Calculated properties

lithium fluoride [P63/mmc, #194] was studied in r2SCAN meta-GGA, where its volume equals 9.3 Å³/atom. In the lab, LiF (Fm-3m) shows a volume of 8.17 Å³/atom (diffraction). TaZr2 [I4/mmm, #139] was studied in MACE-MPA-0 (machine-learned potential), where its volume equals 22.0 Å³/atom. Within r2SCAN meta-GGA, NaTl2InBr4 [P2/m, #10] is found to have a volume of 34.5 Å³/atom. CrRu3 [Pm-3m, #221] was studied in r2SCAN meta-GGA (remark: doubtful: the cells may be in different spin or electronic states, so their differences needn't come from the stated change), where its volume equals 13.1 Å³/atom.